First-principles data

* ordered GeS0.5Se0.5 (space group Pmc21), two-dimensional (2D) nanosheet, 3 layers: HSE06@PBE theoretical smallest direct gap 1.648 eV [experiment: bulk GeS0.5Se0.5 (alloy, Pnma): smallest direct gap = 1.38 eV (polarised absorption and photoreflectance)]